Calculated properties

SiBrCl2 [C2/m]; strained cells' stresses (r2SCAN+rVV10); AMSET input longitudinal modulus: 13 GPa
chalcopyrite-type CuPN2; Boltzmann equation in r2SCAN+rVV10; off-diagonal share of the lattice thermal conductivity at 300 K from r2SCAN Boltzmann transport: 2.00 %; ratio of largest to smallest principal lattice thermal conductivity at 300 K from the phonon Boltzmann equation at the r²SCAN level: 1.26; lowest directional κL at 300 K (r2SCAN, phonon BTE): 15.36 W/m·K; mean fractional phonon linewidth at T = 300 K from r²SCAN Boltzmann transport calculations: 2.20 %; orientation-averaged phonon thermal conductivity at 300 K from r²SCAN Boltzmann transport calculations: 16.68 W/m·K
Mg2MnSnO6 [R3]; r2SCAN (remark: without LO-TO splitting); highest optical phonon frequency at Γ: 659 cm-1
Ca3MgTe4 [Cmmm]; r2SCAN; maximum directional lattice thermal conductivity at 300 K from the Boltzmann transport equation with r2SCAN: 3.96 W/m·K
LiH [Fm-3m], temperature: 300; Boltzmann equation in PBEsol; isotropic average of κph at T = 300 K from the Peierls-Boltzmann equation at the PBEsol level: 25.96 W/m·K; lowest directional κL at 300 K from the PBEsol phonon Boltzmann transport equation: 25.96 W/m·K; κL,max/κL,min at 300 K from the PBEsol phonon BTE: 1.00; mean frequency-normalised phonon broadening at 300 K from Boltzmann transport with the PBEsol functional: 2.23 %; fraction of lattice thermal conductivity due to wave-like tunneling at 300 K from the Boltzmann transport equation with PBEsol: 0.79 % [observed: thermal conductivity = 0.15 W/(cm K) (rocksalt, 298 K)]
BaLa4Cu4FeO13 [P4/m]; r2SCAN+U; net magnetic moment μ: 0.00 μB per atom
Sr2MnHfO6 [I4/m], temperature: 300; Boltzmann equation in the hybrid HSE06; avg. phonon linewidth/frequency (300 K, BTE, HSE06): 2.92 %; wave-like tunneling fraction of κL at 300 K from the Boltzmann transport equation with HSE06: 13.00 %
Ti4TaC4 [I4/m]; r2SCAN+rVV10; compression modulus: 231 GPa
ErNbO4 [C2/c]; HSE06 (remark: 4f levels left out); calculated bandgap energy: 5.23 eV
MgSiSbP [I212121]; r2SCAN; net magnetic moment μ: 0.00 μB per atom
Y3P2Se [P-3m1]; phonons alone in r2SCAN, at 300 K; electron MFP at 300 K (r²SCAN, incl. SOC correction if any): 17.3 nm; phonon-limited electrical resistivity at 300 K (r2SCAN, including any spin-orbit correction): 15.95 μΩ·cm
V5B6 [Cmmm]; PBEsol; room-temperature resistivity: 11.4 μΩ·cm
Sr3Ni4In4 (310) surface [I-43m], NSP calculation; PBEsol; γ_surf: 1.00 J/m2
CdZnSeS [R3m]; HSE06; calculated Eg (direct): 1.63 eV [observed: Cd0.5Zn0.5S0.5Se0.5 (wurtzite, P63mc): band gap = 2.45 eV (film, 300 K, optical transmission)]
Ce6GaS12 [R-3], anion: S; r2SCAN+rVV10; ΔE_rxn for hydrolytic decomposition yielding H2S: -0.48 eV per H₂O
MnTaO4 [P-1]; r2SCAN; max. atomic moment: 3.23 Bohr magnetons; Js: 0.00 T; magnetic energy difference ΔE = E_other − EFM (lowest-energy other order): -23 meV per magnetic atom
Ba4LaO5 (101) surface [I4]; r2SCAN+rVV10; γ_surf: 0.69 J/m2
Sr3Ag4Sb4 [Immm]; r2SCAN; G: 30 GPa; E: 75 GPa
Sr2HoNbO6 [I4/m]; G0W0@r2SCAN, before the exciton (remark: 4f levels left out); one-shot GW bandgap before subtracting the exciton binding energy: 5.37 eV
La2ZnNiO6 [P21/c]; r2SCAN+U; volume per atom: 11.5 Å³ per atom
MgNiP [Pnma]; r2SCAN; mass density: 4.70 g/cc; E_hull (compound itself excluded from the hull): 23 meV atom⁻¹; cohesive energy (E_coh): 3.90 eV/atom; density of states at the Fermi energy: 0.42 per eV per atom
LiNi4Zn8 [I4/mmm]; r2SCAN; net magnetic moment μ: 0.00 μB per atom
LuRhO3 [Pnma]; r2SCAN; E_f: -2.40 eV/atom [observed: formation enthalpy = -1180 kJ/mol (at 298 K, by a solid-electrolyte electrochemical cell)]
NiRh2 [Immm], (013) surface; r2SCAN; γ_surf: 2.04 J/m2
Mg3Ni2Ga [Fd-3m]; r2SCAN+DMFT at 600 K with a fixed double counting, paramagnetic, with an assumed rate for phonons (remark: with mostly assumed scattering); dc resistivity ρ at T = 600 K (DMFT): 32 μΩ·cm; thermopower at 600 K from DMFT: -27.6 uV/K
TlTeF5 [Pnma]; DD-r2SCANH with spin-orbit coupling; calculated bandgap energy: 7.48 eV
Ho5Pt2Te2 [Cmcm]; HSE06; E_f: -1.23 eV/atom
orthorhombic germanium monosulfide [Pnma]; HSE06; calculated Eg (direct): 1.71 eV [observed: smallest direct gap = 1.7 eV (single crystal, 20 K, photoreflectance)]
AgMg2InS4 [Pmn21], temperature: 300; r2SCAN+rVV10; κL along c at 300 K (r2SCAN-BTE): 2.22 W/m·K
BiAs3Te6 (0001) surface [R3m]; r2SCAN+rVV10; γ_surf: 0.18 J/m2
Ba2Tl3Sn [Cm]; r2SCAN, from the optical spectrum; Drude plasma frequency: 2.65 eV
Zn2Sn2AsP3 [C2]; perturbation theory (r2SCAN); ion-clamped dielectric constant passed to AMSET: 11.2